With r2SCAN, we obtain for CoSbS (Pbca) (temperature: 300) a max. principal κ$_L$ (300 K, BTE, r2SCAN) of 17.57 W m⁻¹ K⁻¹, a lattice contribution to the thermal conductivity at 300 K (directional average, single isotope per element, r2SCAN + BTE) of 15.62 W m⁻¹ K⁻¹, a four-phonon scattering fraction for heat-carrying modes at 300 K from the Boltzmann transport equation with r2SCAN of 2.0 %, a Λ$_{50}$ at 300 K (phonon BTE, r2SCAN) of 111.8 nm, a lattice contribution to the thermal conductivity along a at 300 K (Boltzmann transport, r2SCAN functional) of 15.89 W m⁻¹ K⁻¹ and a κ$_{ph}$(300 K) parallel to b from the Peierls–Boltzmann equation at the r²SCAN level of 17.57 W m⁻¹ K⁻¹. In experiments on it, the thermal conductivity is 7.86 W/(m K) (polycrystal, 98% dense, 300 K, laser flash with DSC heat capacity).
With r2SCAN, we obtain for NaCa2Mg2V3O12 (I41/acd) a max. principal κ$_L$ (300 K, BTE, r2SCAN) of 3.36 W m⁻¹ K⁻¹.
Calculations on PaCoGe (Pnma) with r2SCAN yield a max. principal κ$_L$ (300 K, BTE, r2SCAN) of 4.62 W m⁻¹ K⁻¹.
Calculations on SnSi (F-43m) (temperature: 300) with r2SCAN yield a max. principal κ$_L$ (300 K, BTE, r2SCAN) of 83.07 W m⁻¹ K⁻¹, a lattice contribution to the thermal conductivity at 300 K (directional average, single isotope per element, r2SCAN + BTE) of 108.39 W m⁻¹ K⁻¹, a 4-phonon to total scattering rate ratio τ$_{4ph}$⁻¹/τ$_{tot}$⁻¹ for heat-carrying modes at 300 K (r2SCAN) of 17 %, a Λ$_{50}$ at 300 K (phonon BTE, r2SCAN) of 760.7 nm, a lattice contribution to the thermal conductivity along a at 300 K (Boltzmann transport, r2SCAN functional) of 83.07 W m⁻¹ K⁻¹ and a κ$_{ph}$(300 K) parallel to b from the Peierls–Boltzmann equation at the r²SCAN level of 83.07 W m⁻¹ K⁻¹.
Calculations on Ag$_2$CdGeTe$_4$ (I$\bar{4}$) (temperature: 300) with r2SCAN yield a max. principal κ$_L$ (300 K, BTE, r2SCAN) of 1.12 W m⁻¹ K⁻¹, a lattice contribution to the thermal conductivity at 300 K (directional average, single isotope per element, r2SCAN + BTE) of 1.12 W m⁻¹ K⁻¹, a four-phonon scattering fraction for heat-carrying modes at 300 K from the Boltzmann transport equation with r2SCAN of 26.5 %, a Λ$_{50}$ at 300 K (phonon BTE, r2SCAN) of 60.6 nm, a lattice contribution to the thermal conductivity along a at 300 K (Boltzmann transport, r2SCAN functional) of 1.10 W m⁻¹ K⁻¹ and a κ$_{ph}$(300 K) parallel to b from the Peierls–Boltzmann equation at the r²SCAN level of 1.10 W m⁻¹ K⁻¹.
With r2SCAN, we obtain for Pd$_2$PtS$_3$ (P4$_2$/mmc) (temperature: 300) a max. principal κ$_L$ (300 K, BTE, r2SCAN) of 41.56 W m⁻¹ K⁻¹, a lattice contribution to the thermal conductivity at 300 K (directional average, single isotope per element, r2SCAN + BTE) of 36.65 W m⁻¹ K⁻¹, a four-phonon scattering fraction for heat-carrying modes at 300 K from the Boltzmann transport equation with r2SCAN of 8.4 %, a Λ$_{50}$ at 300 K (phonon BTE, r2SCAN) of 123.5 nm, a lattice contribution to the thermal conductivity along a at 300 K (Boltzmann transport, r2SCAN functional) of 41.56 W m⁻¹ K⁻¹ and a κ$_{ph}$(300 K) parallel to b from the Peierls–Boltzmann equation at the r²SCAN level of 41.56 W m⁻¹ K⁻¹.
With r2SCAN+rVV10, we obtain for AgGaTe2 (I-42d) (temperature: 300) a max. principal κ$_L$ (300 K, BTE, r2SCAN) of 1.56 W m⁻¹ K⁻¹, a lattice contribution to the thermal conductivity at 300 K (directional average, single isotope per element, r2SCAN + BTE) of 1.55 W m⁻¹ K⁻¹, a four-phonon scattering fraction for heat-carrying modes at 300 K from the Boltzmann transport equation with r2SCAN of 27.1 %, a Λ$_{50}$ at 300 K (phonon BTE, r2SCAN) of 38.3 nm, a lattice contribution to the thermal conductivity along a at 300 K (Boltzmann transport, r2SCAN functional) of 1.56 W m⁻¹ K⁻¹ and a κ$_{ph}$(300 K) parallel to b from the Peierls–Boltzmann equation at the r²SCAN level of 1.56 W m⁻¹ K⁻¹. When it is measured, the thermal conductivity is 1 W/(m K) (chalcopyrite, 300 K).
Calculations on Rb$_4$Pt$_3$S$_5$ (P6$_3$/mcm) (temperature: 300) with r2SCAN yield a max. principal κ$_L$ (300 K, BTE, r2SCAN) of 0.84 W m⁻¹ K⁻¹, a lattice contribution to the thermal conductivity at 300 K (directional average, single isotope per element, r2SCAN + BTE) of 0.73 W m⁻¹ K⁻¹, a four-phonon scattering fraction for heat-carrying modes at 300 K from the Boltzmann transport equation with r2SCAN of 10.4 %, a Λ$_{50}$ at 300 K (phonon BTE, r2SCAN) of 19.0 nm, a lattice contribution to the thermal conductivity along a at 300 K (Boltzmann transport, r2SCAN functional) of 0.84 W m⁻¹ K⁻¹ and a κ$_{ph}$(300 K) parallel to b from the Peierls–Boltzmann equation at the r²SCAN level of 0.84 W m⁻¹ K⁻¹.
With r2SCAN, we obtain for Be2GeO4 (Pc) (temperature: 300) a max. principal κ$_L$ (300 K, BTE, r2SCAN) of 60.26 W m⁻¹ K⁻¹, a lattice contribution to the thermal conductivity at 300 K (directional average, single isotope per element, r2SCAN + BTE) of 55.21 W m⁻¹ K⁻¹, a four-phonon scattering fraction for heat-carrying modes at 300 K from the Boltzmann transport equation with r2SCAN of 2.0 %, a Λ$_{50}$ at 300 K (phonon BTE, r2SCAN) of 267.2 nm, a lattice contribution to the thermal conductivity along a at 300 K (Boltzmann transport, r2SCAN functional) of 52.79 W m⁻¹ K⁻¹ and a κ$_{ph}$(300 K) parallel to b from the Peierls–Boltzmann equation at the r²SCAN level of 42.76 W m⁻¹ K⁻¹.
Calculations on LiCaAlF6 (P-31c) (temperature: 300) with r2SCAN yield a max. principal κ$_L$ (300 K, BTE, r2SCAN) of 4.88 W m⁻¹ K⁻¹, a lattice contribution to the thermal conductivity at 300 K (directional average, single isotope per element, r2SCAN + BTE) of 4.65 W m⁻¹ K⁻¹, a four-phonon scattering fraction for heat-carrying modes at 300 K from the Boltzmann transport equation with r2SCAN of 7.0 %, a Λ$_{50}$ at 300 K (phonon BTE, r2SCAN) of 21.6 nm, a lattice contribution to the thermal conductivity along a at 300 K (Boltzmann transport, r2SCAN functional) of 4.53 W m⁻¹ K⁻¹ and a κ$_{ph}$(300 K) parallel to b from the Peierls–Boltzmann equation at the r²SCAN level of 4.53 W m⁻¹ K⁻¹. Experiment gives it a thermal conductivity of 5.5 W/(m K) (single crystal).
Calculations on Ti$_2$SiN (P6$_3$/mmc) (temperature: 300) with r2SCAN (remark: without scattering by electrons; metallic, and in good metals electrons carry most of the heat; the lattice part leaves out scattering by electrons, so may be too high) yield a max. principal κ$_L$ (300 K, BTE, r2SCAN) of 25.18 W m⁻¹ K⁻¹, a lattice contribution to the thermal conductivity at 300 K (directional average, single isotope per element, r2SCAN + BTE) of 22.78 W m⁻¹ K⁻¹, a lattice contribution to the thermal conductivity along a at 300 K (Boltzmann transport, r2SCAN functional) of 20.79 W m⁻¹ K⁻¹, a κ$_{ph}$(300 K) parallel to b from the Peierls–Boltzmann equation at the r²SCAN level of 20.79 W m⁻¹ K⁻¹ and a κ$_L$ along c at 300 K (r2SCAN-BTE) of 25.18 W m⁻¹ K⁻¹.
With r2SCAN, we obtain for Y$_5$NbMo$_2$O$_{16}$ (P2/c) (temperature: 300) a max. principal κ$_L$ (300 K, BTE, r2SCAN) of 2.91 W m⁻¹ K⁻¹, a lattice contribution to the thermal conductivity at 300 K (directional average, single isotope per element, r2SCAN + BTE) of 2.29 W m⁻¹ K⁻¹, a four-phonon scattering fraction for heat-carrying modes at 300 K from the Boltzmann transport equation with r2SCAN of 6.3 %, a Λ$_{50}$ at 300 K (phonon BTE, r2SCAN) of 12.0 nm, a lattice contribution to the thermal conductivity along a at 300 K (Boltzmann transport, r2SCAN functional) of 2.33 W m⁻¹ K⁻¹ and a κ$_{ph}$(300 K) parallel to b from the Peierls–Boltzmann equation at the r²SCAN level of 1.91 W m⁻¹ K⁻¹.
With r2SCAN, we obtain for Ba6SnNb4O18 (R-3m) a max. principal κ$_L$ (300 K, BTE, r2SCAN) of 3.38 W m⁻¹ K⁻¹.
With r2SCAN+rVV10, we obtain for PbCdSiS$_4$ (P2$_1$2$_1$2$_1$) a max. principal κ$_L$ (300 K, BTE, r2SCAN) of 0.55 W m⁻¹ K⁻¹.
Calculations on SnONH (C2/m) (temperature: 300) with r2SCAN+rVV10 yield a max. principal κ$_L$ (300 K, BTE, r2SCAN) of 52.55 W m⁻¹ K⁻¹, a lattice contribution to the thermal conductivity at 300 K (directional average, single isotope per element, r2SCAN + BTE) of 39.78 W m⁻¹ K⁻¹, a four-phonon scattering fraction for heat-carrying modes at 300 K from the Boltzmann transport equation with r2SCAN of 4.5 %, a Λ$_{50}$ at 300 K (phonon BTE, r2SCAN) of 121.3 nm, a lattice contribution to the thermal conductivity along a at 300 K (Boltzmann transport, r2SCAN functional) of 12.18 W m⁻¹ K⁻¹ and a κ$_{ph}$(300 K) parallel to b from the Peierls–Boltzmann equation at the r²SCAN level of 52.55 W m⁻¹ K⁻¹.
With r2SCAN+rVV10, we obtain for CsDyCdTe$_3$ (Cmcm) (temperature: 300) a max. principal κ$_L$ (300 K, BTE, r2SCAN) of 1.59 W m⁻¹ K⁻¹, a lattice contribution to the thermal conductivity at 300 K (directional average, single isotope per element, r2SCAN + BTE) of 1.07 W m⁻¹ K⁻¹, a four-phonon scattering fraction for heat-carrying modes at 300 K from the Boltzmann transport equation with r2SCAN of 13.0 %, a Λ$_{50}$ at 300 K (phonon BTE, r2SCAN) of 15.5 nm, a lattice contribution to the thermal conductivity along a at 300 K (Boltzmann transport, r2SCAN functional) of 1.59 W m⁻¹ K⁻¹ and a κ$_{ph}$(300 K) parallel to b from the Peierls–Boltzmann equation at the r²SCAN level of 0.46 W m⁻¹ K⁻¹.
With r2SCAN, we obtain for Zn$_2$CoO$_3$ (Imm2) (temperature: 300) (remark: without scattering by spins) a max. principal κ$_L$ (300 K, BTE, r2SCAN) of 49.89 W m⁻¹ K⁻¹, a lattice contribution to the thermal conductivity at 300 K (directional average, single isotope per element, r2SCAN + BTE) of 51.20 W m⁻¹ K⁻¹, a lattice contribution to the thermal conductivity along a at 300 K (Boltzmann transport, r2SCAN functional) of 47.11 W m⁻¹ K⁻¹, a κ$_{ph}$(300 K) parallel to b from the Peierls–Boltzmann equation at the r²SCAN level of 46.36 W m⁻¹ K⁻¹ and a κ$_L$ along c at 300 K (r2SCAN-BTE) of 49.89 W m⁻¹ K⁻¹.
Calculations on KLi2Ba4Fe2H15 (P-3m1) (temperature: 300) with r2SCAN yield a max. principal κ$_L$ (300 K, BTE, r2SCAN) of 4.89 W m⁻¹ K⁻¹, a lattice contribution to the thermal conductivity at 300 K (directional average, single isotope per element, r2SCAN + BTE) of 4.27 W m⁻¹ K⁻¹, a four-phonon scattering fraction for heat-carrying modes at 300 K from the Boltzmann transport equation with r2SCAN of 5.5 %, a Λ$_{50}$ at 300 K (phonon BTE, r2SCAN) of 41.2 nm, a lattice contribution to the thermal conductivity along a at 300 K (Boltzmann transport, r2SCAN functional) of 4.89 W m⁻¹ K⁻¹ and a κ$_{ph}$(300 K) parallel to b from the Peierls–Boltzmann equation at the r²SCAN level of 4.89 W m⁻¹ K⁻¹.
With r2SCAN, we obtain for magnesium orthosilicate (P$\bar{3}$m1) a max. principal κ$_L$ (300 K, BTE, r2SCAN) of 14.95 W m⁻¹ K⁻¹ and a r2SCAN-calculated κ$_{ph}$/CLTE at T = 300 K of 0.97 MW/m.
Calculations on Sr4SiAs4 (P-43n) with r2SCAN+rVV10 yield a max. principal κ$_L$ (300 K, BTE, r2SCAN) of 2.24 W m⁻¹ K⁻¹.
Calculations on CuAsTeSe (Pnma) (temperature: 300) with r2SCAN+rVV10 yield a max. principal κ$_L$ (300 K, BTE, r2SCAN) of 2.75 W m⁻¹ K⁻¹, a lattice contribution to the thermal conductivity at 300 K (directional average, single isotope per element, r2SCAN + BTE) of 1.98 W m⁻¹ K⁻¹, a four-phonon scattering fraction for heat-carrying modes at 300 K from the Boltzmann transport equation with r2SCAN of 10.7 %, a Λ$_{50}$ at 300 K (phonon BTE, r2SCAN) of 31.7 nm, a lattice contribution to the thermal conductivity along a at 300 K (Boltzmann transport, r2SCAN functional) of 2.30 W m⁻¹ K⁻¹ and a κ$_{ph}$(300 K) parallel to b from the Peierls–Boltzmann equation at the r²SCAN level of 2.75 W m⁻¹ K⁻¹.
Calculations on Cu2MgGeTe4 (I-42m) (temperature: 300) with r2SCAN yield a max. principal κ$_L$ (300 K, BTE, r2SCAN) of 6.84 W m⁻¹ K⁻¹, a lattice contribution to the thermal conductivity at 300 K (directional average, single isotope per element, r2SCAN + BTE) of 6.53 W m⁻¹ K⁻¹, a four-phonon scattering fraction for heat-carrying modes at 300 K from the Boltzmann transport equation with r2SCAN of 16.8 %, a Λ$_{50}$ at 300 K (phonon BTE, r2SCAN) of 105.9 nm, a lattice contribution to the thermal conductivity along a at 300 K (Boltzmann transport, r2SCAN functional) of 6.84 W m⁻¹ K⁻¹ and a κ$_{ph}$(300 K) parallel to b from the Peierls–Boltzmann equation at the r²SCAN level of 6.84 W m⁻¹ K⁻¹.
With r2SCAN+rVV10, we obtain for TlInSe2 (R3m) (temperature: 300) a max. principal κ$_L$ (300 K, BTE, r2SCAN) of 1.24 W m⁻¹ K⁻¹, a lattice contribution to the thermal conductivity at 300 K (directional average, single isotope per element, r2SCAN + BTE) of 1.13 W m⁻¹ K⁻¹, a four-phonon scattering fraction for heat-carrying modes at 300 K from the Boltzmann transport equation with r2SCAN of 13.9 %, a Λ$_{50}$ at 300 K (phonon BTE, r2SCAN) of 6.2 nm, a lattice contribution to the thermal conductivity along a at 300 K (Boltzmann transport, r2SCAN functional) of 1.24 W m⁻¹ K⁻¹ and a κ$_{ph}$(300 K) parallel to b from the Peierls–Boltzmann equation at the r²SCAN level of 1.24 W m⁻¹ K⁻¹.
With r2SCAN+rVV10, we obtain for ordered Cd$_{0.5}$Zn$_{0.5}$Te$_{0.5}$Se$_{0.5}$ (R3m) a max. principal κ$_L$ (300 K, BTE, r2SCAN) of 7.02 W m⁻¹ K⁻¹.